| Crystal | Space group | System | Method | Remark | Result | measured |
|---|---|---|---|---|---|---|
| tetragonal BaAgZnAs2 | I-4m2 | in the unit cell of BaCuZnAs2 | HSE06 | - | density of states within about 0.2 eV of the Fermi level 0.328 states/eV per atom | - |
| monoclinic Y2ZnIn3 | Cm | in the unit cell of Ca2ZnIn3 | BEEF-vdW | - | density of states within about 0.2 eV of the Fermi level 0.574 states/eV per atom | - |
| IrPdGe4 | P4/mmm | on the lattice of IrNiGe4 | HSE06 | - | density of states within about 0.2 eV of the Fermi level 0.197 states/eV per atom | - |
| ReNiPdSe6 | P312 | on the lattice of MnNiPdSe6 | MGGAC | - | density of states within about 0.2 eV of the Fermi level 0.808 states/eV per atom | - |
| Ra2YMoO6 | Fm-3m | - | LDA | - | density of states within about 0.2 eV of the Fermi level 0.357 states/eV per atom | - |
| tetragonal Ti3Zn2Si | P4/mmm | in the unit cell of Ti3Zn2Ga | AM05 | - | density of states within about 0.2 eV of the Fermi level 1.009 states/eV per atom | - |
| L12 TiCo3 | - | biaxially strained by +1.2% in the (110) plane | r2SCAN | doubtful | density of states within about 0.2 eV of the Fermi level 0.821 states/eV per atom; mean Fermi velocity 2.788 10⁵ m/s; spin polarisation near the Fermi level -92.79 %; largest spin moment on one atom 1.329 μB; energy relative to the unstrained cell 3.896 meV/atom; mean in-plane stress, positive in tension 4.386 GPa | - |
| Mo | - | - | r²SCAN+D3(BJ) | - | density of states within about 0.2 eV of the Fermi level 0.567 states/eV per atom; mean Fermi velocity 8.360 10⁵ m/s; Drude plasma energy (mean over directions) 8.805 eV; resistivity times mean free path, ρλ (mean over directions) 6.128 10⁻¹⁶ Ω m² | plasma energy 7.2 eV (295 K, Drude fit); Mo (Im-3m): product of resistivity and mean free path 6.2 10⁻¹⁶ Ω m² (film, 295 K, by Fuchs' model, Fuchs-Sondheimer fit of resistivity against thickness) |
| orthorhombic CSi5 | Imm2 | - | PBEsol | - | density of states within about 0.2 eV of the Fermi level 0.081 states/eV per atom; shear modulus (Hill average) 74.39 GPa; Young's modulus (Hill average) 183.9 GPa; Poisson's ratio (Hill average) 0.236; Vickers hardness (empirical estimate) 11.23 GPa; longitudinal speed of sound in a polycrystal 9.094 km/s | - |
| trigonal Ni2Ga2Sn | P-3m1 | - | HSE06 | - | density of states within about 0.2 eV of the Fermi level 0.188 states/eV per atom | - |
| tetragonal PtGeSi | P4/nmm | - | HSE03+SOC | - | density of states within about 0.2 eV of the Fermi level 0.286 states/eV per atom | - |
| monoclinic PbGe | Cm | in the unit cell of SnGe | v2-sregTM | - | density of states within about 0.2 eV of the Fermi level 0.347 states/eV per atom | - |
| ScSbFe2O6 | R3 | on the lattice of ScSbNi2O6 | r2SCAN | - | density of states within about 0.2 eV of the Fermi level 0.415 states/eV per atom; spin polarisation near the Fermi level -100 %; largest spin moment on one atom 3.551 μB | - |
| tetragonal TaVW4Mo2 | P-4m2 | - | HSE06 | - | density of states within about 0.2 eV of the Fermi level 0.303 states/eV per atom | - |
| 1T-PtSe2 | P-3m1 | - | LDA | doubtful: it relaxed to a cell whose proportions differ from the given one's by over 8% | density of states within about 0.2 eV of the Fermi level 0.276 states/eV per atom; mean Fermi velocity 4.823 10⁵ m/s | - |
| PtCd2 | Cmcm | - | PBEsol | - | density of states within about 0.2 eV of the Fermi level 0.332 states/eV per atom; shear modulus (Hill average) 33.77 GPa; Young's modulus (Hill average) 93.08 GPa; Drude plasma energy (mean over directions) 7.018 eV; resistivity times mean free path, ρλ (mean over directions) 10.35 10⁻¹⁶ Ω m²; Poisson's ratio (Hill average) 0.378 | - |
| cubic MgTiNiCu | F-43m | - | HSE06 | - | density of states within about 0.2 eV of the Fermi level 0.672 states/eV per atom; mean Fermi velocity 4.138 10⁵ m/s | - |
| tetragonal TaVMoRu | P4mm | under biaxial strain of +1.5% in the (100) plane, other dimensions fixed | r²SCAN-L | - | density of states within about 0.2 eV of the Fermi level 0.439 states/eV per atom; mean Fermi velocity 3.496 10⁵ m/s; energy relative to the unstrained cell 11.44 meV/atom; mean in-plane stress, positive in tension 8.117 GPa | - |
| CsCl-type AlPt | - | - | LDA | - | density of states within about 0.2 eV of the Fermi level 0.332 states/eV per atom | - |
| orthorhombic Sn3Pb2Si3 | Amm2 | at p = 2 GPa | HSE06 | - | density of states within about 0.2 eV of the Fermi level 0.055 states/eV per atom | - |
| Mo2Ge | P4/nmm | on the lattice of Ti2Ge | r²SCAN+SOC | - | density of states within about 0.2 eV of the Fermi level 0.744 states/eV per atom | - |
| hexagonal Y2NS | P63/mmc | in the unit cell of Sc2NS | r2SCAN | - | density of states within about 0.2 eV of the Fermi level 0.289 states/eV per atom | - |
| monoclinic InAlSe2Te | Cm | biaxially strained by -1.6% in the (001) plane | r²SCAN+D3(BJ) | - | density of states within about 0.2 eV of the Fermi level 0.068 states/eV per atom; energy relative to the unstrained cell 5.424 meV/atom; mean in-plane stress, positive in tension -2.112 GPa | - |
| tetragonal Hf3RuIn2 | P4/mmm | - | r2SCAN | - | density of states within about 0.2 eV of the Fermi level 0.653 states/eV per atom; Drude plasma energy (mean over directions) 3.455 eV; Drude plasma energy (in the basal plane) 3.665 eV; Drude plasma energy (along c) 2.991 eV; resistivity times mean free path, ρλ (mean over directions) 16.28 10⁻¹⁶ Ω m²; resistivity times mean free path, ρλ (in the basal plane) 14.74 10⁻¹⁶ Ω m² | - |